GGA-PBEsol gives rocksalt MgO (+0.8% uniaxial strain along [001]) (remark: without LO-TO splitting) a top zone-centre optical mode of 400 cm-1. In the lab, unstrained MgO (rocksalt, Fm-3m) shows a highest zone-centre phonon of 396 cm⁻¹ (single crystal, 300 K, infrared spectroscopic ellipsometry).
r2SCAN meta-GGA gives Mo₂AsSb (P6̄m2, #187) (remark: without LO-TO splitting) a top zone-centre optical mode of 273 cm-1.
vdW-DF-C09 gives PbAg₂S₂ (P3̄m1, #164) (remark: without LO-TO splitting) a top zone-centre optical mode of 259 cm-1.
PET-OMAD-S (machine-learned potential) predicts that alpha-Sc (remark: without LO-TO splitting) has a top zone-centre optical mode of 190 cm-1. When Sc (P63/mmc) is measured, the highest zone-centre phonon is 230.5 cm⁻¹ (inelastic neutron scattering).